Q: What does HSE give for Cd2Ta2O7 (Fd-3m)?
A: The calculated energy gap is 3.64 eV.
In experiments on it, the band gap is 3.35 eV.

Task: estimate the HSEsol result for O4 Sn2 Ti1 (P42/mbc, tetragonal).
Answer: calculated energy gap 1.89 eV
In experiments on O4 Sn2 Ti1 (P42/mbc), the optical gap is 1.5 eV (roughly, the onset of the photovoltage, at an unstated temperature, by surface photovoltage spectroscopy, on a powder).

Task: estimate the G0W0 with spin-orbit coupling result for Bi3 Lu1 O6 (R-3, rhombohedral).
Answer: calculated energy gap 3.72 eV

Task: estimate the HSE result for As3 Ir1 O9 (C2/c, monoclinic).
Answer: calculated energy gap 2.08 eV

Q: What does r²SCAN+rVV10 give for Cu5 Si2 (Cmcm, orthorhombic)?
A: The calculated energy gap is 0.00 eV.

Q: What does HSE give for inverse spinel Cd2SnO4 (Imma)?
A: The calculated energy gap is 1.88 eV.

Task: estimate the r²SCAN+rVV10 result for MgZn2P2 (P42/nmc).
Answer: calculated energy gap 1.42 eV

Task: estimate the an optimally tuned hybrid result for Ca2Ti3O8 (C2/m).
Answer: calculated energy gap 4.98 eV